{"formula": "ordered TlCl0.5I0.5", "case": "sheet, +6% in-plane biaxial strain", "xc": "HSE06@PBE", "remark": "doubtful", "ionisation energy [eV]": 6.05}
{"formula": "monoclinic Al2TaNbO8", "sg": "#8", "case": "(001)-plane biaxial strain: +3.6%", "xc": "PBEsol", "strain energy per atom [meV per atom]": 33.68, "average in-plane stress (σ_xx + σ_yy)/2 (tensile > 0) [GPa]": 11.80}
{"formula": "defect chalcopyrite ZnIn2Se4", "case": "(001)-plane biaxial strain: -2%", "xc": "PET-OMAD-S (machine-learned potential)", "remark": "without LO-TO splitting", "highest Γ-point phonon frequency [cm⁻¹]": 221}
{"formula": "trigonal ordered Sc0.5Al0.5N", "sg": "#156", "case": "at 10 gigapascals", "xc": "PBEsol", "lowest q = 0 optical phonon frequency ν_opt (minus sign if imaginary) [cm⁻¹]": 133.0, "average high-frequency dielectric constant": 6.216, "mean long-wavelength refractive index": 2.493, "n_e − n_o": 0.136}
{"formula": "rhombohedral ZrSi3C2Ge2", "sg": "#160", "xc": "PBE", "remark": "doubtful", "D(E) averaged from about 0.2 eV below to about 0.2 eV above E_F [states/eV per atom]": 0.388}
{"formula": "BaCaMg4As4", "sg": "P2/m", "xc": "HSE06", "theoretical direct gap E_g,dir [eV]": 1.812}
{"formula": "NiPO4", "sg": "P3121", "xc": "r2SCAN", "cell volume per atom [Å³ per atom]": 12.8}
{"formula": "Ge2As2STe4", "sg": "Cm", "xc": "PW91", "remark": "doubtful: the gap is so narrow that the bands may be crossed or inverted", "theoretical direct gap E_g,dir [eV]": 0.163}
{"formula": "L10 NiFe", "sg": "#123", "case": "+1.5% [001] uniaxial strain", "xc": "PET-OMat-S (machine-learned potential)", "strain energy per atom [meV per atom]": 1.355, "σ_uniaxial (tensile > 0) [GPa]": 2.614}
{"formula": "cubic YMn7O12", "sg": "#204", "xc": "PBE+U", "largest atomic spin magnetic moment [μ_B]": 4.070}
{"formula": "HgMgSnSe2S2", "sg": "C2", "xc": "PET-OMAD-S (machine-learned potential)", "G_Hill [GPa]": 13.56, "aggregate Young's modulus Y (VRH) [GPa]": 34.74}
{"formula": "cubic ordered AlSb0.25As0.75", "sg": "#215", "xc": "PET-OMAD-S (machine-learned potential)", "remark": "without LO-TO splitting", "highest Γ-point phonon frequency [cm⁻¹]": 375}
{"formula": "trigonal Pb3S2Se", "sg": "#164", "xc": "r2SCAN", "cell volume per atom [Å³ per atom]": 27.6}
{"formula": "tetragonal Fe6CoPt", "sg": "#123", "xc": "r2SCAN", "D(E) averaged from about 0.2 eV below to about 0.2 eV above E_F [states/eV per atom]": 0.380, "electron spin polarization in an energy window around E_F [%]": -33.43, "largest atomic spin magnetic moment [μ_B]": 3.146}
{"formula": "orthorhombic Sn2SiGeO8", "sg": "#44", "xc": "PBE", "remark": "doubtful: it includes the strain energy of another functional's geometry", "enthalpy of formation [eV/atom]": -1.61}
{"formula": "trigonal YGa2N3", "sg": "#164", "case": "using the YSc2N3 cell parameters", "xc": "PET-MAD-S 1.6+D3(BJ) (machine-learned potential)", "lowest q = 0 optical phonon frequency ν_opt (minus sign if imaginary) [cm⁻¹]": -240.3}
{"formula": "ZrS2", "case": "sheet", "xc": "GFN1-xTB (tight binding)", "theoretical electronic band gap [eV]": 1.08}
{"formula": "Sr2ZrSnO6", "sg": "I4/m", "case": "-1.6% uniaxial strain along [001]", "xc": "PBEsol", "cell length a [angstrom]": 5.747, "unit cell dimension c [angstrom]": 8.126, "crystal density [g/cm^3]": 5.954, "mean nearest-neighbour (NN) spacing [angstrom]": 2.156, "d_min(Sn–first shell) [angstrom]": 2.022, "distance from tin to the furthest atom in its first coordination sphere [angstrom]": 2.069}
{"formula": "cubic LiNbO3", "sg": "#221", "xc": "LDA", "cell volume per atom [Å³ per atom]": 11.7, "observed": "LiNbO3 (R3c): volume 10.62 Å³/atom (300 K, diffraction)"}
{"formula": "Ga2NP", "sg": "P-3m1", "xc": "r2SCAN", "D(E) averaged from about 0.2 eV below to about 0.2 eV above E_F [states/eV per atom]": 0.316, "Fermi velocity averaged over the Fermi surface [10⁵ m/s]": 9.322}
{"formula": "cubic Fe", "sg": "#225", "case": "(001)-plane biaxial strain: +1.6%, cell clamped out of plane", "xc": "LDA", "remark": "doubtful", "D(E) averaged from about 0.2 eV below to about 0.2 eV above E_F [states/eV per atom]": 1.659, "Fermi velocity averaged over the Fermi surface [10⁵ m/s]": 3.858}
{"formula": "LaInN2", "sg": "P4/mmm", "xc": "PET-OMat-S (machine-learned potential)", "cell volume per atom [Å³ per atom]": 16.3}
{"formula": "rhombohedral ordered Sn0.5Ge0.125Si0.375", "sg": "#160", "case": "(0001)-plane biaxial strain: +0.5%", "xc": "GFN1-xTB (tight binding)", "cell volume per atom [Å³ per atom]": 28.0}
{"formula": "tetragonal Li2MnCoAs2", "sg": "#115", "case": "under uniaxial strain of +1.6% in the [100] direction, other dimensions fixed", "xc": "PBE", "remark": "doubtful", "D(E) averaged from about 0.2 eV below to about 0.2 eV above E_F [states/eV per atom]": 0.574, "electron spin polarization in an energy window around E_F [%]": -8.08, "largest atomic spin magnetic moment [μ_B]": 2.411, "strain energy per atom [meV per atom]": 1.145, "σ_uniaxial (tensile > 0) [GPa]": 1.830}
{"formula": "monoclinic HfNbSn2S8", "sg": "#8", "case": "(100)-plane biaxial strain: +1%", "xc": "vdW-DF-cx", "D(E) averaged from about 0.4 eV below to about 0.4 eV above E_F [states/eV per atom]": 0.232}
{"formula": "orthorhombic ScSbO4", "sg": "#65", "case": "applied [001]–[010] shear of +5.4%", "xc": "LDA", "theoretical direct gap E_g,dir [eV]": 1.296}
{"formula": "monoclinic CaZrTa2O8", "sg": "#5", "xc": "PBEsol", "d_min(Zr–first shell) [angstrom]": 2.137, "distance from zirconium to the furthest atom in its first coordination sphere [angstrom]": 2.366}
{"formula": "LiNbO3-type LiTaO3", "case": "+2% [11-20] uniaxial strain", "xc": "PBEsol", "cell volume per atom [Å³ per atom]": 10.7, "observed": "unstrained LiTaO3 (R3c): volume 10.57 Å³/atom (293 K, diffraction)"}
{"formula": "Ga5P2As3", "sg": "I-4m2", "case": "+0.5% uniaxial strain along [100]", "xc": "PBE", "cell volume per atom [Å³ per atom]": 22.6}
{"formula": "InAlN2", "sg": "I-42d", "xc": "PET-OMAD-S+D3(BJ) (machine-learned potential)", "energy relative to the P-6m2 phase [meV per atom]": -319.4}
{"formula": "tetragonal ZrH2", "xc": "r2SCAN", "cell volume per atom [Å³ per atom]": 9.2, "observed": "volume 9.25 Å³/atom (diffraction)"}
{"formula": "hexagonal YNbN2S", "sg": "#187", "case": "+0.5% [0001] uniaxial strain", "xc": "PBEsol", "⟨ε_⊥⟩ [%]": -0.126}